Crystal, Symmetry, System, experiment, Functional, Remark, Result
rhombohedral MgPSe3, "R-3, no. 148", "2D sheet, 2 layers thick", -, MVS, -, harmonic mean of the directional hole effective masses 0.575 m0
tetragonal erbium palladium silicide ErPd2Si2, "I4/mmm, no. 139", -, volume = 16.34 Å³/atom (diffraction), GGA-PBEsol, -, V/N 16.6 Å³ per atom
monoclinic Pd3Ag2Al intermetallic, "C2/m, no. 12", "neutral Ag vacancy (site 3 of 3), supercell of 36 atoms", -, r²SCAN+D3(BJ)+SOC, -, "near-Fermi-level density of states (DOS, window half-width ≈ 0.4 eV) 0.260 states/eV per atom"
tetragonal lithium vanadium fluoride Li2VF6, "P42/mnm, no. 136", "neutral Li interstitial, 36 atoms per supercell, pure elements as reference", -, r²SCAN+rVV10, doubtful: it includes the strain energy of another functional's geometry, defect formation energy -3.18 eV
zinc tungsten oxide ZnWO4, -, "slab cut parallel to the (001) plane, t_film ≈ 8 Å, surface ∥ parent {101}_tet, Se replacing the outermost O", -, r²SCAN, -, VBM depth below vacuum 5.98 eV
rhombohedral PuB2C, "R-3m, no. 166", -, -, GGA-PBEsol, -, "near-Fermi-level density of states (DOS, window half-width ≈ 0.4 eV) 1.299 states/eV per atom; spin polarization near EF 80.47 %; maximum local spin moment 4.264 μB"
orthorhombic Sc2S2Te, "Immm, no. 71", -, -, GGA-PBEsol, -, V/N 24.1 Å³ per atom
(100) orthorhombic hafnium molybdenum nitride HfMoN2 surface, "Pnma, no. 62", 10.9-Å-thick slab, -, r²SCAN, -, average nearest-neighbor distance 2.093 Å; height difference between the highest and lowest nuclei in the film 9.890 Å; shortest nearest-neighbor distance 1.870 Å
(100) tetragonal cerium cobalt germanide CeCoGe3 surface, "I4mm, no. 107", 8.5-Å-thick slab, -, GGA-PBEsol, -, "near-Fermi-level density of states (DOS, window half-width ≈ 0.2 eV) 1.718 states/eV per atom; spin polarization near EF 39.21 %; maximum local spin moment 0.582 μB"
monoclinic ordered Sb2Se1.5Te1.5, "Cm, no. 8", "substitutional P impurity at the Te site (site 2 of 3), 1/9 substitution", -, LDA, -, calculated occupied-unoccupied gap 0.000 eV
(11-20) rhombohedral cobalt copper oxide CoCuO3 surface, "R-3, no. 148", 7.2-Å-thick slab, -, GGA-PBEsol, -, magnetic moment 0.16 μB per atom
tetragonal Mg8Ga intermetallic, "I4/mmm, no. 139", "substitutional Sn impurity at the Ga site, 1/8 substitution", -, HSE12, -, "near-Fermi-level density of states (DOS, window half-width ≈ 0.4 eV) 0.309 states/eV per atom"